Simulation summary

Al1 In3 Se6 in R3, (0001) biaxial strain, ε = +0.75% by r2SCAN+SOC => atomic volume 24.6 Å^3/atom
In1 O4 P1 in C222$_{1}$ by PBEsol => atomic volume 15.5 Å^3/atom; vs measured: In1 O4 P1 (Cmcm): volume 11.75 Å³/atom (diffraction)
Cd2SeTe in I-42d, at 1 GPa by MS1 => atomic volume 31.3 Å^3/atom
Co3 Ta4 in P6/mmm by PBEsol => atomic volume 14.2 Å^3/atom
As1 Ba4 Bi2 Sb1 Zn2 in Cm by PET-OMAD-S (machine-learned potential) => atomic volume 35.7 Å^3/atom
RuIn3 in P42/mnm by PBEsol => atomic volume 22.0 Å^3/atom
Br6 Cs1 Li2 Sc1 in R-3 by r2SCAN => atomic volume 34.5 Å^3/atom
La1 N2 Zr1 in R-3m by r2SCAN+D3(BJ)+SOC => atomic volume 14.5 Å^3/atom